DFT results

PET-OMat-S (machine-learned potential) gives cubic lanthanum aluminate an atomic volume of 11.1 Å3/atom. Experiment gives it a volume of 11.11 Å³/atom (diffraction). GGA-PBEsol gives ordered Ga0.5Al0.5P0.375As0.625 (space group Pm, no. 6) a shortest center-to-vertex distance in the P coordination polyhedron of 2.364 Å and a longest P–neighbour distance in the first coordination sphere of 2.389 Å. r²SCAN predicts that Li8PbO6 (space group R-3) (-1.6% uniaxial strain along [0001]) has an average electron effective mass of 0.73 m0. PET-OMAD-S (machine-learned potential) predicts that a 2D sheet of Sb2S3 (antimony trisulfide) (biaxial in-plane strain ε = +0.75%) has an energy relative to the unstrained structure of 0.499 meV atom⁻¹ and an avg. in-plane σ2D (tension > 0) of 0.252 N/m. MACE-MPA-0 (machine-learned potential) gives TaZrSi2 (space group Pmmm, no. 47) a formation energy of -0.35 eV atom⁻¹. r²SCAN predicts that ordered Ba0.5Sr0.5ZrO3 (space group P4/mmm, no. 123) (shear strain of +3.6% between the [100] and [001] directions) has an energy relative to the unstrained structure of 4.961 meV atom⁻¹ and a shear stress τ of 3.027 GPa. GGA-PBE gives Pb2SiN4 (space group Cc, no. 9) a density ρ of 8.470 g/cm3, a mean nearest-neighbour distance of 1.936 Å, an a-axis length of 7.203 Å, a b of 10.97 Å, a c of 6.103 Å and a conventional-cell β of 125.8 °. EAM (force field) predicts that Al5CuMoW (space group P4/mmm, no. 123) (biaxially strained by +3% in the (110) plane) has an atomic volume of 16.9 Å3/atom. GGA-PBEsol gives ordered InP0.5As0.25Sb0.25 (space group P-4m2, no. 115) (under 2 GPa pressure) a volumetric strain of -3.227 %. GGA-PBEsol predicts that tetragonal gamma-lithium aluminate has a hole effective mass (harmonic mean over directions) of 2.524 m0. GGA-PBEsol predicts that NbTaC (space group P3m1, no. 156) (-1% uniaxial strain parallel to [1-100]) has a density of states N(E) averaged over approximately EF ± 0.2 eV of 0.302 states/eV per atom, a mean Fermi velocity ⟨vF⟩ of 3.207 10⁵ m/s, an energy relative to the unstrained structure of 1.697 meV atom⁻¹ and a tension-positive uniaxial stress of -3.446 GPa. LDA predicts that W3TaSi8 (space group C2/m, no. 12) has a density of states N(E) averaged over approximately EF ± 0.4 eV of 0.210 states/eV per atom. PBE+D3(BJ) predicts that α-platinum dioxide (space group P-3m1, no. 164) (biaxially strained by +3.6% in the (0001) plane) has a lattice strain perpendicular to the (0001) planes of -4.216 %. vdW-DF2 predicts that ordered Zn0.5Hg0.5Se0.75Te0.25 (space group Pm, no. 6) (under 8 GPa pressure) has a calculated minimum direct band gap of 0.604 eV. PET-OMat-S (machine-learned potential) gives Ru8CuAl7 (space group I4/mmm) a lowest optical phonon frequency at Γ (imaginary shown as negative) of 73.69 cm⁻¹. LDA gives B2 TiRh (space group Pm-3m) (remark: doubtful) a mean Fermi velocity ⟨vF⟩ of 3.130 10⁵ m/s.